Computed values

Compound, Space group, Case, Method, Remark, Result, measured
trigonal Ti2TaS5, P3m1, -, r²SCAN+rVV10, -, volumetric mass density 5.01 g cm⁻³; energy relative to competing phases 8 meV/atom; cohesion energy 5.70 eV per atom; density of states at the Fermi energy 0.35 per eV per atom, -
Cr2VO6, P42/mnm, -, r²SCAN+U, -, maximum atomic magnetic moment μ_max 2.09 μ_B; saturation magnetization 0.67 T; magnitude of the spin polarization at the Fermi level 100 %; E(lowest non-FM order) − E(FM) 27.9 meV per magnetic atom, -
orthorhombic Ga2AlAs3, Imm2, -, r2SCAN, -, enthalpy of formation -0.51 eV per atom, -
orthorhombic La2VTe4, Pbam, -, r²SCAN+rVV10, -, volume per atom 32.3 Å³/atom, -
VO, Pmmn, start: r²SCAN, spin-polarised G0W0 from r²SCAN (with PBEsol+U's spin-orbit coupling added), -, "Eg (r²SCAN+G₀W₀+SOC) 2.38 eV; CBM spin splitting (G0W0+SOC, r²SCAN starting point) 0.00 eV; spin-orbit-corrected offset of the lowest empty d level above EC in single-shot GW starting from r2SCAN 0.00 eV", -
PbInTeI, Pmm2, -, r²SCAN+rVV10, -, volume per atom 36.9 Å³/atom, -
Ca5Fe6O14, Cmc21, (001) surface, r2SCAN, may be polar, surface formation energy 1.20 J/m2, -
triclinic Mn2Au3Sb3, P1, -, r²SCAN+rVV10, -, enthalpy of formation -0.16 eV per atom, -
Y2Fe3RhGe4, P-4m2, "(102) surface, no spin", PBEsol, -, surface formation energy 1.86 J/m2, -
tetragonal K2Na2Ba3SrIr12Ge12, P4mm, -, r2SCAN, -, enthalpy of formation -0.57 eV per atom, -
hexagonal ScTiSbO6, P6322, -, r²SCAN+rVV10, -, magnetic moment per atom 0.00 Bohr magnetons per atom, -
tetragonal Al2O3, I4/m, -, r2SCAN, -, magnetic moment per atom 0.00 Bohr magnetons per atom, -
Li2Fe2Ru2O9, Pbcn, -, r2SCAN, -, maximum atomic magnetic moment μ_max 3.66 μ_B; saturation magnetization 0.00 T; E(lowest non-FM order) − E(FM) -339 meV per magnetic atom, -
monoclinic Ba2(AsO4)F, C2/m, -, r2SCAN, -, enthalpy of formation -2.82 eV per atom, -
orthorhombic AlPS4, I222, -, r²SCAN+rVV10, -, B0 17 GPa, -
γ-In2Se3, P61, -, HSE06+D3, -, bulk modulus calculated with the HSE06 hybrid functional 32 GPa; G_HSE06 15 GPa; elastic modulus E at the HSE06 level 39 GPa; Debye-averaged speed of sound 1.83 km s⁻¹; minimum single-crystal shear modulus G_min 14.8 GPa, "bulk modulus = 28.2 GPa (powder, synchrotron X-ray diffraction to 3 GPa)"